Simulation summary

manganese cobalt silicide Mn3Co3Si2 (#160) / PBEsol / E_f: -0.44 eV per atom
ordered W0.5Mo0.5Si (#99) / r2SCAN+SOC / E_f: -0.29 eV per atom
YAu2Al2 (I4/mmm) / r2SCAN+D3(BJ) / E_f: -0.77 eV per atom
Al2 Au1 Ga1 Y3 Zn2 (#38) / BEEF-vdW / E_f: -0.57 eV per atom
Ti-Co compound Ti7Co6 (#166) / HSE06 (remark: doubtful: it includes the strain energy of another functional's geometry) / E_f: -0.01 eV per atom
Mg2Rh2Si (P4/mbm) / r2SCAN / E_f: -0.69 eV per atom
Co-Sn compound CoSn4 (#68) / LDA (remark: doubtful: it includes the strain energy of another functional's geometry) / E_f: -0.13 eV per atom
η-Mn3N2 / r2SCAN (remark: not the ground state) / E_f: -0.44 eV per atom [experimental value: formation enthalpy -194 kJ/mol (give or take 0.016, for the composition Mn₃N₁.₉₅, by oxide melt solution calorimetry)]
barium strontium gold oxide Ba2Sr3Au2O8 (#42) / PBEsol+D3(BJ) (remark: doubtful: it includes the strain energy of another functional's geometry) / E_f: -2.23 eV per atom
Mo2C (Pnnm) / optB88-vdW (remark: doubtful: it includes the strain energy of another functional's geometry) / E_f: -0.16 eV per atom [experimental value: Mo2C (phase not stated): formation enthalpy -45.56 kJ/mol (298 K)]
Ca2Ti2S3O3 (Fmm2) / BEEF-vdW (remark: doubtful: it includes the strain energy of another functional's geometry) / E_f: -2.36 eV per atom
Pt-In compound Pt2In3 (#164) / MACE-MPA-0 (machine-learned potential) / E_f: -0.49 eV per atom